First-principles data

With PBEsol, we obtain for ZnCuSr2 (R3m) (uniaxial strain ε = +3.6% along [11-20]) an atomic volume of 31.7 Å³ per atom. Calculations on ScHAt2 (P63/mmc) with PET-MAD-S 1.6+D3(BJ) (machine-learned potential) yield an atomic volume of 25.0 Å³ per atom. With r2SCAN, we obtain for NbTaAg6S8 (P-4m2) an atomic volume of 27.9 Å³ per atom. With r2SCAN, we obtain for Mg4SSe3 (R3m) an atomic volume of 25.4 Å³ per atom. Calculations on CuSrCl4 (I4/mcm) with HSE06 (remark: not the ground state) yield an atomic volume of 25.3 Å³ per atom. Calculations on HfSc2O4 (Cmmm) with SevenNet-0 (machine-learned potential) yield an atomic volume of 12.6 Å³ per atom. Calculations on HgLi2SiS3Se (Cm) with PBEsol yield an atomic volume of 21.0 Å³ per atom. With mBEEF, we obtain for AgNbHf (P4/nmm) an atomic volume of 18.4 Å³ per atom. With optPBE-vdW, we obtain for NiGe2 (nickel digermanide) (Fm-3m) an atomic volume of 16.2 Å³ per atom. Calculations on NiTiGe (P-62m) with r2SCAN yield an atomic volume of 13.7 Å³ per atom. With PBEsol, we obtain for ZnSc2Cd (P4/mmm) an atomic volume of 19.5 Å³ per atom. Calculations on TaMo3Se6Te2 (P2/m) with rVV10 yield an atomic volume of 23.0 Å³ per atom. Calculations on AlNi2Sc (P4/mmm) with r2SCAN yield an atomic volume of 13.6 Å³ per atom. Calculations on Ga5CuZr3 (P-62m) with PBEsol yield an atomic volume of 16.7 Å³ per atom. With LDA, we obtain for YSeF (yttrium fluoroselenide) (P63mc) an atomic volume of 19.6 Å³ per atom. Experimentally, YSeF (Pnma) has a volume of 21.28 Å³/atom (diffraction). Calculations on BiSbSTeSe (Cm) with r2SCAN+D3(BJ) yield an atomic volume of 29.0 Å³ per atom.